Computed values

formula & space group & case & method & remark & result & measured \\
\hline
B4N3P & Cm & - & RPA@r2SCAN & - & E_f -0.65 eV atom⁻¹ & - \\
SrLaRu2Ge2 & P4mm & - & LAK & - & E_f -0.63 eV atom⁻¹ & - \\
Zn5GaSn & P4/mmm & - & HSE06 & - & mean atomic volume 18.6 Å3/atom & - \\
KAgZn3S2O2 & Cm & - & LDA & - & electron band mass 0.19 m₀ & - \\
Al3BNP3 & Cm & at 2 GPa & HSE06 & without LO-TO splitting & ω_max(Γ) 737 cm-1 & - \\
Ba2BeN2 & I4/mmm & +0.75% uniaxial strain along [100] & PBEsol & doubtful & static k value 46.3 & - \\
InGa3As2Sb2 & Amm2 & - & PBEsol+D3 & - & E_f -0.16 eV atom⁻¹ & - \\
Y2BiTe & R-3m & - & MS-PBEl & - & E_f -1.21 eV atom⁻¹ & - \\
MgTe (magnesium telluride) & P-3m1 & - & HSE06+D3(BJ) & - & theoretical smallest direct gap 2.698 eV & MgTe (F-43m): band gap 3.6 eV \\
CsAcF4 & P4/mmm & - & rSCAN & - & E_f -4.02 eV atom⁻¹ & - \\
BaHOBr & P6_3mc & on the lattice of SrHOBr & SevenNet-l3i5 (machine-learned potential) & without LO-TO splitting & ω_max(Γ) 3691 cm-1 & - \\
SrAg2Al3 & P6/mmm & - & HISS & - & theoretical energy gap 0.00 eV & - \\
Hf4RhZn & P4/mmm & +2% biaxial strain in the (001) plane & HSE06 & without LO-TO splitting & ω_max(Γ) 174 cm-1 & - \\
Ti4CN3 & Amm2 & - & r2SCAN & - & theoretical energy gap 0.00 eV & - \\
CsRbLi2S2 & P4mm & - & PBEsol & - & electron band mass 0.32 m₀ & - \\
AgGa2Ge & P4/mmm & - & r2SCAN & doubtful: it relaxed to a cell whose proportions differ from the given one's by over 8% & second-order elastic constant C13 68.84 GPa; second-order elastic constant C33 87.94 GPa; second-order elastic constant C44 1.96 GPa; unscreened plasma energy averaged over polarisation directions 9.358 eV; ħω_p,ab 9.154 eV; intraband plasma energy for polarisation parallel to the c axis 9.752 eV & - \\
YAgP & P-6m2 & - & r2SCAN & - & E_f -0.84 eV atom⁻¹ & - \\
AuAgCl6 & P312 & +2.25% shear strain between [0001] and [1-100] & r2SCAN & - & E(ε) − E(0) 0.309 meV per atom; τ 0.184 GPa & - \\
GaTaO4 & Pnc2 & - & r2SCAN & - & theoretical energy gap 3.98 eV & GaTaO4 (P2/c): band gap 4.61 eV (powder, diffuse reflectance) \\
In4Al3As2P5 & R3m & - & OFR2 & doubtful: it includes the strain energy of another functional's geometry & E_f -0.42 eV atom⁻¹ & - \\
IrRh & I4_1/amd & - & r2SCAN & - & electrical resistivity at 300 K 6.6 μΩ-cm & - \\
CsScSe2 & R-3m & - & LAK & - & hole conductivity effective mass (directional harmonic mean) 0.460 m₀ & - \\
CaF2-type nickel disilicide & - & +2% uniaxial strain along [110] & vdW-DF2 & - & DOS near EF (about ±0.2 eV) 0.332 states/eV per atom; Fermi velocity averaged over the Fermi surface 7.226 10⁵ m/s; E(ε) − E(0) 1.733 meV per atom; axial stress under uniaxial loading (tensile positive) 2.018 GPa & - \\
CaScNi2Al4 & Amm2 & - & r2SCAN & - & DOS near EF (about ±0.2 eV) 0.476 states/eV per atom & - \\